According to DFT-PBE, Sc2ZrAs2SeS in Pmmm (1/1 SL) has a computed electronic band gap of 0.00 eV.

According to DFT-PBEsol, Ag2Li4BiSb in P4/mmm (1/1 SL) has a computed electronic band gap of 0.00 eV.

Experimentally, Cs2SnGeBr6 (alloy, Pm-3m) has a band gap of 1.9 eV (diffuse reflectance). According to DFT-r2SCAN, Cs2SnGeBr6 in P4/mmm (2/2 SL) (remark: doubtful: differences from other cells or methods may come from unequal k-meshes, smearings or other settings) has a computed electronic band gap of 0.31 eV.

At the AM05 level, AgAuO in Cmme (remark: doubtful: it relaxed to a cell whose proportions differ from the given one's by over 8%) shows a computed electronic band gap of 0.49 eV.

According to HSE06@PBE, a two-dimensional structure of WSSe (2L, θ = 0°, S-over-hollow registry) has a computed electronic band gap of 1.47 eV.

At the WC level, Cd2TeSe in P4/mmm (1 + 1 superlattice) shows a computed electronic band gap of 0.00 eV.

At the HSE03 level, SbAsFeGaO6 in R3 (1 + 1 superlattice) (remark: not the ground state) shows a computed electronic band gap of 2.68 eV.

At the DFT-PBEsol level, Ruddlesden–Popper Li2SrNb2O7 in I4/mmm shows a computed electronic band gap of 1.56 eV.

According to DFT (LDA), a sheet of MoSTe (two layers, parallel, Te over S) (remark: doubtful: the gap is so narrow that the bands may be crossed or inverted) has a computed electronic band gap of 0.03 eV.

According to PBE+D3(BJ), HfZrS2TeSe in P3m1 (2 + 2 superlattice) has a computed electronic band gap of 0.00 eV.

At the DFT-r2SCAN level, Pb2Sn2TeSSe2 in P4/mmm (3/3 SL) shows a computed electronic band gap of 0.00 eV.

According to HSE06@PBE, PdBrCl in P2/c (2/2 SL) has a computed electronic band gap of 1.79 eV.

At the DFT (LDA) level, ZrSnS4 in C2/m shows a computed electronic band gap of 0.00 eV.

At the HSE06@PBE level, a two-dimensional structure of SiSSe (2L, parallel orientation, Se eclipsing Se) shows a computed electronic band gap of 1.16 eV.

According to GW (G0W0 from PBE), Sn2Ge2SSe2Te in Pm (2/2 SL) has a computed electronic band gap of 0.60 eV.

According to DFT (LDA), K4BrClI2 in Cm (1 + 1 superlattice) has a computed electronic band gap of 3.79 eV.